First-principles data

| Compound | Symmetry | Case | Functional | Remark | Result | expt. |
|---|---|---|---|---|---|---|
| ScNaF4 | R-3m | +0.8% uniaxial strain along [0001] | GGA-PBE | doubtful | hole mass (harmonic mean over directions) 2.916 m_e | - |
| rock-salt ScS | Fm-3m | - | r²SCAN | without LO-TO splitting | highest zone-center phonon 316 cm⁻¹ | - |
| L12 TaIr3 | Pm-3m | - | r²SCAN | - | lowest optical phonon at the zone centre (negative if imaginary) 124.7 cm⁻¹ | - |
| orthorhombic LaScO$_{3}$ | Pnma, no. 62 | ε_[100] = +4.5%, uniaxial | r²SCAN | - | energy relative to the unstrained cell 15.55 meV/atom; uniaxial stress, positive in tension 8.313 GPa | - |
| TaNbC$_{2}$ | Pmm2, no. 25 | - | GGA-PBEsol | - | volume 11.3 Å³ per atom | - |
| Ga3AlAs4 | P-4m2 | +2% biaxial strain in the (001) plane | GGA-PBEsol | - | strain normal to the (001) plane -1.955 % | - |
| Zn2SSe | P3m1 | +2% biaxial strain in the (0001) plane | GGA-PBEsol | - | lattice constant a 3.956 Å; lattice constant c 25.12 Å; density 4.716 g/cm³; mean distance to the nearest neighbour 2.372 Å; shortest distance from S to its first shell of neighbours 2.320 Å; longest distance from S to its first shell of neighbours 2.386 Å | - |
| TiMo$_{6}$Al | Pm-3, no. 200 | ε_[111] = -1.5%, uniaxial | GGA-PBE | - | density of states within about 0.2 eV of the Fermi level 0.708 states/eV per atom; energy relative to the unstrained cell 2.294 meV/atom; uniaxial stress, positive in tension -3.001 GPa | - |
| EuPbTi$_{2}$O$_{6}$ | I-42m, no. 121 | same cell size and shape as BaEuTi$_{2}$O$_{6}$ | AM05+U | - | magnetic moment 0.70 μB per atom | - |
| Mg$_{2}$FeClBr$_{5}$ | P3m1, no. 156 | - | rVV10 | - | lattice constant a 3.797 Å; lattice constant c 18.38 Å; density 3.904 g/cm³; mean distance to the nearest neighbour 2.645 Å | - |
| BN | P-6m2, no. 187 | (0001) biaxial strain, ε = +1% | GW (G0W0 from PBE) | - | calculated smallest direct gap 6.014 eV | BN (hexagonal layered, P63/mmc): smallest direct gap 6.36 eV (film, 300 K, photocurrent excitation spectroscopy) |
| CaAl2HfO6 | I-42m | - | MACE-MPA-0 (machine-learned potential) | without LO-TO splitting | highest zone-center phonon 787 cm⁻¹ | - |
| SnPbGe$_{2}$ | Pmn2$_{1}$, no. 31 | (001) biaxial strain, ε = -1% | GGA-PBE | - | volume 31.6 Å³ per atom | - |
| Sn$_{2}$CGe | P3m1, no. 156 | - | MACE-MPA-0 (machine-learned potential) | - | shear modulus (Hill average) 23.89 GPa; Young's modulus (Hill average) 63.89 GPa; elastic constant C11 90.95 GPa; elastic constant C12 45.67 GPa; elastic constant C13 50.47 GPa; elastic constant C33 120.0 GPa | - |
| W$_{2}$MoN$_{3}$ | P-6m2, no. 187 | - | GGA-PBE | - | density of states within about 0.2 eV of the Fermi level 0.550 states/eV per atom; Drude plasma energy (mean over directions) 6.715 eV; Drude plasma energy (in the basal plane) 6.840 eV; Drude plasma energy (along c) 6.459 eV; resistivity times mean free path, ρλ (mean over directions) 6.495 10⁻¹⁶ Ω m²; resistivity times mean free path, ρλ (in the basal plane) 6.192 10⁻¹⁶ Ω m² | - |
| PdNi$_{3}$ | P4/mmm, no. 123 | ε_[110] = -3.6%, uniaxial | revPBE | - | density of states within about 0.2 eV of the Fermi level 1.737 states/eV per atom; spin polarisation near the Fermi level -79.47 %; largest spin moment on one atom 0.744 μB | - |
| Si | Pm-3m, no. 221 | - | GGA-PBE | - | bulk modulus 102 GPa | Si (Fd-3m): bulk modulus 97.8 GPa (single crystal, 293 K, from single-crystal elastic constants) |
| NaRh$_{3}$Mn$_{2}$O$_{8}$ | R3m, no. 160 | - | PBE+U | - | volume 11.9 Å³ per atom | - |
| W$_{2}$MoO$_{9}$ | Cmmm, no. 65 | - | vdW-DF2 | doubtful: the gap is so narrow that the bands may be inverted | hole mass (harmonic mean over directions) 1.929 m_e | - |
| GaN | P6$_{3}$/mmc, no. 194 | - | AM05 | - | transverse speed of sound in a polycrystal 3.795 km/s; elastic Debye temperature 561.6 K | GaN (P63mc): transverse speed of sound 4.44 km/s (from the single-crystal elastic constants); GaN (wurtzite, P63mc): Debye temperature 600 K |
| Ti$_{2}$GeSi$_{3}$ | P2/c, no. 13 | (001) biaxial strain, ε = -2% | PET-OMat-S (machine-learned potential) | - | energy relative to the unstrained cell 10.16 meV/atom; mean in-plane stress, positive in tension -5.830 GPa | - |
| cubic SrF2 | Fm-3m | - | HSE06@PBE | - | calculated band gap 9.10 eV | - |
| Ga3PSb2 | P3m1 | - | PBEsol0 | doubtful: the step to a band edge, which was taken from another method's bands, may not hold here | calculated band gap 0.00 eV | - |
| RuCrCoSi | F-43m | - | GGA-PBEsol | - | density 8.482 g/cm³; mean distance to the nearest neighbour 2.481 Å; lattice constant a 5.729 Å; mean distance from the Cr site to its 8 nearest neighbours 2.481 Å | - |
| In$_{2}$Si$_{3}$O$_{9}$ | P6$_{3}$/mcm, no. 193 | - | DFT-LDA | - | density 4.487 g/cm³; mean distance to the nearest neighbour 1.702 Å; lattice constant a 6.230 Å; lattice constant c 10.08 Å; mean distance from the In site to its 6 nearest neighbours 2.200 Å | - |
| GaSe | - | sheet | PBEsol+D3(BJ) | - | electron affinity 3.70 eV | - |
| WS3 | P4/nmm | - | PET-OMat-S+D3(BJ) (machine-learned potential) | - | volume 27.7 Å³ per atom | - |
| Ni | I4/mmm, no. 139 | - | GGA-PBE | - | largest spin moment on one atom 0.149 μB | Ni (Fm-3m): ordered moment 0.62 μB (for Ni, neutron scattering) |
| Cs2NaAlCl6 | Fm-3m, #225 | - | optB88-vdW | - | electron effective mass 0.42 electron masses | - |
| Sc2Ga2SbN5 | I-4m2 | on the lattice of Sc2Ga2AlN5 | DFT-LDA | - | calculated band gap 0.00 eV | - |
| CsTlAs$_{2}$F$_{12}$ | P-1, no. 2 | (001) biaxial strain, ε = -3.6% | PET-MAD-S 1.6 (machine-learned potential) | - | volume 15.5 Å³ per atom | - |
| Ga$_{3}$PAsSb | Imm2, no. 44 | - | GGA-PBEsol | - | transverse speed of sound in a polycrystal 2.802 km/s; elastic Debye temperature 322.9 K | - |